When Sc3GaN4 (Pmmm) is calculated with r2SCAN meta-GGA, the θD from the mean sound velocity is 805.5 K.
We ran DFT (PBEsol) on ε-iron (-0.75% biaxial strain in the (11-20) plane) and found that its minimum optical phonon frequency ω_min at the Γ point (imaginary modes negative) is 248.7 cm^-1.
We ran SCAN on LaPd2Al (P6_3/mmc) and found that its DOS near EF (about ±0.2 eV) is 0.508 states/eV per atom.
We ran r2SCAN meta-GGA on Cr3Ru (Immm) and found that its minimum optical phonon frequency ω_min at the Γ point (imaginary modes negative) is 142.2 cm^-1.
When Ti2ZnGe3 (Amm2) (+2% biaxial strain in the (100) plane) is calculated with r2SCAN meta-GGA (remark: without LO-TO splitting), the highest Γ-point phonon frequency is 301 cm^-1.
We ran HSE06 hybrid DFT on Pt2CuZn (P4/mmm) (remark: without LO-TO splitting) and found that its highest Γ-point phonon frequency is 215 cm^-1.
When ordered InAs0.8Sb0.2 (R3m) is calculated with r2SCAN meta-GGA, the atomic volume is 30 A^3/atom.
When Ag2Au2SnPbO4 (C2) (+1% biaxial strain in the (001) plane, other dimensions held) is calculated with DFT (PBEsol), the minimum optical phonon frequency ω_min at the Γ point (imaginary modes negative) is 25.46 cm^-1.
When Na2LiAu3C6 (R32) is calculated with r2SCAN meta-GGA, the electron effective mass is 0.30 m₀.
We ran HSE06+D3(BJ) on ordered InSe0.75S0.25 (R3m) (+2% biaxial strain in the (0001) plane) and found that its calculated minimum direct band gap is 0.869 eV, its elastic strain energy is 6.125 meV atom⁻¹ and its average in-plane stress (tensile positive) is 1.736 GPa.
When CuAl7 (P4/mmm) is calculated with HSE06 hybrid DFT, the E_form is 0.0 eV/atom.
We ran B3PW91 on chalcopyrite magnesium silicon arsenide and found that its calculated minimum direct band gap is 2.284 eV. When it is measured, the band gap is 1.83 eV.